{"compound": "SrCd4La", "space_group": "F-43m", "method": "DFT (PBEsol)", "E_f [eV/atom]": -0.32}
{"compound": "NbTe2", "system": "sheet, on the lattice of MoTe2", "method": "DFT (PBEsol)", "electronic density of states near the Fermi level (within about 0.2 eV) [states/eV per atom]": 1.255}
{"compound": "rhombohedral ordered Cd0.2Zn0.8S", "space_group": "R3m, rhombohedral", "system": "+1.2% biaxial strain in the (10-10) plane", "method": "DFT (PBE)", "directionally averaged hole effective mass (harmonic mean) [mₑ]": 0.562, "ΔE vs. the undeformed cell [meV per atom]": 2.355, "half-trace of the in-plane stress tensor (compression negative) [GPa]": 1.406}
{"compound": "trigonal Pt1 S2 Se2 Ti1", "space_group": "P3m1, trigonal", "method": "PBE+D3(BJ)", "electronic density of states near the Fermi level (within about 0.4 eV) [states/eV per atom]": 0.276}
{"compound": "tetragonal Ge1 O8 Ti1 Zr2", "space_group": "I-4, tetragonal", "method": "WC", "calculated minimum vertical band gap [eV]": 3.372}
{"compound": "monoclinic ordered In0.5Al0.5N", "space_group": "Cm, monoclinic", "system": "+1.6% biaxial strain in the (001) plane, other dimensions held", "method": "DFT (PBEsol)", "calculated minimum vertical band gap [eV]": 1.025, "measured": "In0.5Al0.5N (alloy, wurtzite, P63mc): optical gap = 2.56 eV (film, sputtered on sapphire, degenerate n-type 10^20-10^21 cm-3, Burstein-Moss shifted)"}
{"compound": "monoclinic tin molybdenum sulfide (SnMoS4)", "space_group": "Cm, monoclinic", "system": "-1.5% biaxial strain in the (100) plane", "method": "PBE+D3(BJ)", "average volume per atom [Å3/atom]": 19.3}
{"compound": "monoclinic CoSb2", "space_group": "P21/c", "system": "+0.5% uniaxial strain along [100]", "method": "DFT (PBE)", "cell parameter a [Å]": 6.563, "unit cell dimension b [Å]": 6.406, "unit-cell edge length c [Å]": 6.571, "D_calc [g cm⁻³]": 8.184, "mean NN distance [Å]": 2.539, "d_min(Co–first shell) [Å]": 2.515, "measured": "CoSb2 (P21/c): a = 6.508, b = 6.388, c = 6.543 Å (powder, on the paper's own axes); unstrained CoSb2 (P21/c): density = 8.34 g/cm³ (300 K)"}
{"compound": "orthorhombic lead bismuth tantalum oxide (Pb2BiTaO6)", "space_group": "Pmm2, orthorhombic", "system": "at 3 GPa", "method": "HSE06@PBE", "calculated band gap [eV]": 2.11}
{"compound": "cubic barium zirconium tin oxide (Ba2ZrSnO6)", "space_group": "Fm-3m, cubic", "method": "DFT (PBE)", "cell parameter a [Å]": 8.392, "D_calc [g cm⁻³]": 6.525, "mean NN distance [Å]": 2.270}
{"compound": "Mo1 S2 Se2 W1", "system": "sheet, +3.2% biaxial strain in its plane", "method": "Stillinger-Weber (force field)", "ΔE vs. the undeformed cell [meV per atom]": 24.72, "mean in-plane stress (σxx + σyy)/2 (negative in compression) [N/m]": 3.857}
{"compound": "monoclinic Ge3 O8 Ti1", "space_group": "C2/m, monoclinic", "method": "DFT (PBE)", "avg. NN distance at the Ti site (6 neighbors) [Å]": 1.966}
{"compound": "hexagonal tantalum molybdenum nitride (TaMo2N3)", "space_group": "P-6m2, hexagonal", "method": "PET-OMat-S (machine-learned potential)", "elastic stiffness constant C44 [GPa]": 134.5}
{"compound": "SnSb", "space_group": "F-43m", "method": "PET-OMAD-S (machine-learned potential)", "E − E(P-6m2) [meV per atom]": 138.7}
{"compound": "hexagonal intermetallic Tm12La3Co2Cu", "space_group": "P-62m, hexagonal", "method": "DFT (PBE)", "E_f [eV/atom]": -0.05}
{"compound": "trigonal ordered PbSe0.5Te0.5", "space_group": "P3m1, trigonal", "method": "DFT (LDA)", "average volume per atom [Å3/atom]": 37.0}
{"compound": "tetragonal Ge1 In1 Sb1 Te4", "space_group": "I-4m2, tetragonal", "method": "DFT (PBEsol)", "average volume per atom [Å3/atom]": 30.1}
{"compound": "monoclinic indium silver oxide (InAgO)", "space_group": "C2/c, monoclinic", "method": "DFT (r2SCAN)", "electronic density of states near the Fermi level (within about 0.4 eV) [states/eV per atom]": 0.220}
{"compound": "tetragonal lead titanium vanadium oxide (Pb2TiVO6)", "space_group": "P4/mmm, tetragonal", "method": "DFT (r2SCAN)", "electronic density of states near the Fermi level (within about 0.2 eV) [states/eV per atom]": 0.298}
{"compound": "monoclinic As1 In3 P2", "space_group": "Cm, monoclinic", "system": "-3% biaxial strain in the (001) plane, other dimensions held", "method": "HSE06@PBE", "calculated band gap [eV]": 1.19}
{"compound": "cubic perovskite BaZrO3", "system": "started as Pm-3m", "method": "DFT (PBE)", "cell parameter a [Å]": 4.236, "D_calc [g cm⁻³]": 6.042, "mean NN distance [Å]": 2.293, "shortest Zr nearest-neighbor distance [Å]": 2.118, "measured": "a = 4.19 Å, density = 6.26 g/cm³ (pycnometry)"}
{"compound": "hexagonal intermetallic AgAl", "space_group": "P-6m2, hexagonal", "method": "DFT (PBE)", "average volume per atom [Å3/atom]": 16.9, "measured": "AgAl (R-3m): volume = 17.18 Å³/atom (diffraction)"}
{"compound": "Mn2FePt", "space_group": "P4/mmm", "method": "PBE+rVV10L", "average volume per atom [Å3/atom]": 12.8}
{"compound": "In5N3As2", "space_group": "I-4m2", "method": "DFT (PBEsol)", "elastic stiffness constant C33 [GPa]": 100.0, "elastic stiffness constant C44 [GPa]": 33.90, "Poisson's ratio (Voigt–Reuss–Hill average)": 0.358, "HV (empirical estimate) [GPa]": 4.069, "longitudinal wave speed cL in a polycrystal [km/s]": 4.416, "shear sound speed (polycrystalline) [km/s]": 2.076}
{"compound": "rhombohedral Ge1 Mg2 O6 Sn1", "space_group": "R3, rhombohedral", "method": "DFT (PBE)", "compression modulus [GPa]": 167}
{"compound": "Nb2WTiO8", "space_group": "Pm", "method": "DFT (PBEsol)", "average volume per atom [Å3/atom]": 11.2}
{"compound": "tetragonal As1 Ca2 Rb2 Sb1", "space_group": "P4mm, tetragonal", "method": "HSE06@PBE", "calculated minimum vertical band gap [eV]": 2.151}
{"compound": "trigonal scandium iron nitride (Sc5FeN6)", "space_group": "P-3m1, trigonal", "method": "DFT (PBEsol)", "average volume per atom [Å3/atom]": 10.4}
{"compound": "rhombohedral C2 Ca1 K2 O6", "space_group": "R-3m, rhombohedral", "system": "+4.5% uniaxial strain along [1-100]", "method": "vdW-DF-cx", "directionally averaged hole effective mass (harmonic mean) [mₑ]": 2.444}
{"compound": "cubic intermetallic Fe7W", "space_group": "Im-3m, cubic", "system": "+0.75% shear strain between [110] and [001]", "method": "DFT (LDA)", "electronic density of states near the Fermi level (within about 0.2 eV) [states/eV per atom]": 0.651, "spin polarisation of the electronic states near the Fermi level [%]": 3.84, "largest single-site spin moment (m_max) [Bohr magnetons]": 2.305, "ΔE vs. the undeformed cell [meV per atom]": 0.291, "tangential stress [GPa]": 1.181}
{"compound": "trigonal Hg3 Mg3 S5 Se1", "space_group": "P3m1, trigonal", "method": "PET-OMat-S (machine-learned potential)", "compression modulus [GPa]": 51}
{"compound": "wurtzite InN", "space_group": "P63mc", "method": "SevenNet-l3i5 (machine-learned potential)", "elastic stiffness constant C44 [GPa]": 45.47, "Poisson's ratio (Voigt–Reuss–Hill average)": 0.324, "HV (empirical estimate) [GPa]": 7.625, "longitudinal wave speed cL in a polycrystal [km/s]": 5.403, "shear sound speed (polycrystalline) [km/s]": 2.758, "θD from elastic constants [K]": 364.3, "measured": "nanoindentation hardness = 8.8 GPa (295 K, nanoindentation on the basal faces), Debye temperature = 660 K (wurtzite, calorimetric, calorimetry); InN (P63mc): C44 = 55 GPa (film, grazing-incidence inelastic x-ray scattering)"}